Computed values

When NiAl (Pm-3m) is measured, the volume is 11.96 Å³/atom (diffraction). When NiAl (R-3m) is calculated with MACE-MPA-0 (machine-learned potential), the volume is 12.5 Å³ per atom.

When In$_5$P$_3$As$_2$ (R3m) is calculated with PBEsol, the lattice constant a is 4.213 Å, the lattice constant c is 51.61 Å, the density is 5.129 g/cm³, the mean distance to the nearest neighbour is 2.562 Å, the shortest distance from As to its first shell of neighbours is 2.605 Å and the longest distance from As to its first shell of neighbours is 2.631 Å.

We ran MACE-MPA-0+D3(BJ) (machine-learned potential) on InGa$_2$AlO$_6$ (R3) and found that its formation energy is -2.27 eV per atom.

We ran LDA on CdMnPI (Cm) ((001) in-plane biaxial strain of -2%) and found that its density of states within about 0.4 eV of the Fermi level is 0.417 states/eV per atom, its largest spin moment on one atom is 3.420 μB, its energy relative to the unstrained cell is 2.563 meV/atom and its mean in-plane stress, positive in tension is -0.984 GPa.

When Bi$_2$FeAlO$_6$ (R3) (+2% uniaxial strain parallel to [0001]) is calculated with MACE-MPA-0 (machine-learned potential), the volume is 12.6 Å³ per atom.

When Sr$_2$MnGe$_2$O$_8$ (P4bm) is calculated with r²SCAN, the net magnetic moment is 0.23 μB per atom.

When Au2Se3 (Fdd2) is calculated with MACE-MPA-0 (machine-learned potential), the bulk modulus is 32 GPa.

In experiments on BeO (P63mc), the volume is 6.90 Å³/atom (diffraction). When BeO (F-43m) is calculated with Tersoff (force field), the volume is 7.4 Å³ per atom.

We ran PBE on MnGa$_2$Se$_4$ (I-42m) and found that its formation energy is -0.56 eV per atom.

We ran MEAM (force field) on L12 Ni3Fe (Pm-3m) (-3% biaxial strain in the (001) plane) and found that its energy relative to the unstrained cell is 20.21 meV/atom and its mean in-plane stress, positive in tension is -9.996 GPa.

We ran PET-OMat-S (machine-learned potential) on TaMnB4 (Pmmm) and found that its bulk modulus is 262 GPa.

We ran PBE on orthorhombic Ag$_8$SnSe$_6$ ((001) in-plane biaxial strain of +1.5%) and found that its energy relative to the unstrained cell is 1.286 meV/atom and its mean in-plane stress, positive in tension is 0.588 GPa.